How well do first-principles methods describe C16H14Cl2N2O2 (P-1)?

### Volume
| source | value | notes |
|---|---|---|
| r2SCAN+rVV10 | 9.6 Å³/atom | calculated |
| experiment | 10.34 Å³/atom | 273 K, diffraction |